Simulation summary

formula & space group & system & functional & remark & result & expt. \\
\hline
Ir4GeSi & R-3m & - & PBEsol & - & mean atomic volume 15.1 Å^3/atom & - \\
Ga3AlSb4 & P3m1 & +2.25% shear strain between [1-100] and [11-20] & revPBE & doubtful: the gap is so narrow that the bands may be crossed or inverted & calculated E$_g$ (direct) 0.093 eV & - \\
rhombohedral Ti$_2$O$_3$ (dititanium trioxide) & R$\bar{3}$m, No. 166 & pressure: 3 GPa & WC & - & calculated E$_g$ (direct) 0.493 eV & - \\
tetragonal Nb$_4$RbO$_5$F & P4/mmm, No. 123 & - & r2SCAN & - & N(E) within ~0.4 eV of E$_F$ 0.201 states/eV per atom & - \\
FeSn2 & I4/mcm & spins alternating (001) planes & WC & doubtful: it includes the strain energy of another functional's geometry & energy difference E − E(FM start) 182.3 meV per Fe atom & - \\
trigonal intermetallic CoNi$_2$Pd & P3m1, No. 156 & - & PBEsol & - & unscreened plasma frequency along c 5.323 eV; (ρλ)_avg over directions 6.191 10⁻¹⁶ Ω m²; in-plane ρλ product 5.466 10⁻¹⁶ Ω m²; ρ$_{0λ}$ along c 8.421 10⁻¹⁶ Ω m² & - \\
trigonal CuInS$_2$ (copper indium disulfide) & P3m1, No. 156 & - & LDA & without LO-TO splitting & highest-frequency Γ mode without LO–TO splitting 340 cm-1 & CuInS2 (I-42d): highest zone-centre phonon 328 cm⁻¹ (infrared spectroscopy) \\
trigonal Ge$_2$Ga$_2$S$_5$ & P$\bar{3}$m1, No. 164 & - & PET-OMAD-S (machine-learned potential) & doubtful: it includes the strain energy of another functional's geometry & enthalpy of formation -0.44 eV per atom & - \\
monoclinic In$_2$SeS & P2$_1$/m, No. 11 & - & LDA & doubtful: the gap is so narrow that the bands may be inverted & hole effective mass m$_h$* harmonically averaged over directions 0.230 m0 & - \\
tetragonal intermetallic AgIrCo$_2$ & P4/mmm, No. 123 & - & PET-OMat-S (machine-learned potential) & - & enthalpy of formation 0.37 eV per atom & - \\
hexagonal cupric selenide & - & - & SCAN & - & N(E) within ~0.4 eV of E$_F$ 0.329 states/eV per atom & - \\
tetragonal silver zinc hydride AgZnH$_2$ & P4/mmm, No. 123 & - & LDA & - & N(E) within ~0.2 eV of E$_F$ 0.170 states/eV per atom; mean magnitude of the group velocity on the Fermi surface 11.28 10⁵ m/s & - \\
trigonal intermetallic LiAg$_2$ & P$\bar{3}$m1, No. 164 & - & PET-OMat-S (machine-learned potential) & - & bulk modulus 57 GPa & - \\
rhombohedral Al$_5$BN$_6$ & R3, No. 146 & ε_[0001] = +2.4%, uniaxial & PBEsol & - & calculated energy band gap 4.29 eV & - \\
LiPb & Fd-3m & - & r2SCAN & - & N(E) within ~0.2 eV of E$_F$ 0.380 states/eV per atom & - \\
rhombohedral hafnium zirconium titanium oxide Hf$_2$Zr$_2$TiO$_{10}$ & R$\bar{3}$m, No. 166 & - & PBEsol & - & hole effective mass m$_h$* harmonically averaged over directions 0.864 m0 & - \\
hexagonal VBaSe$_3$ & - & (0001) plane strained biaxially by +2%, remaining dimensions unchanged & PBEsol & - & calculated energy band gap 0.00 eV & - \\
SnS$_2$ (stannic sulfide) & - & 2D slab & HSE06 & - & electron affinity χ 5.02 eV & - \\
Cs3YI3Br3 & R3m & at 1 GPa & HSE06@PBE & - & calculated energy band gap 4.78 eV & - \\
hexagonal BeSiAs$_2$ & P$\bar{6}$m2, No. 187 & - & optB88-vdW & - & mean atomic volume 18.8 Å^3/atom & - \\
tetragonal intermetallic AuGa$_3$ & I4/mmm, No. 139 & - & r2SCAN+SOC & doubtful: it includes the strain energy of another functional's geometry & ΔE relative to Amm2 75.30 meV per atom & - \\
GeSb2SeTe3 & R3m & -0.5% biaxial strain in the (0001) plane & rVV10 & - & E$_{strained}$ − E$_{unstrained}$ 0.349 meV per atom; direction-averaged in-plane stress σ$_{ip}$ (positive for tension) -0.354 GPa & - \\
PdNi2 & P63/mmc & - & PBEsol & - & cell length a 4.129 Å; lattice parameter c 4.937 Å; calculated density 10.20 g/cm^3; average nearest-neighbour interatomic distance 2.412 Å; shortest Pd–neighbor distance in the first coordination shell 2.384 Å; maximum first-shell bond length around palladium 2.684 Å & - \\
trigonal chromium iron antimonide CrFeSb$_2$ & P$\bar{3}$m1, No. 164 & - & optB88-vdW & doubtful: it includes the strain energy of another functional's geometry & enthalpy of formation 0.12 eV per atom & - \\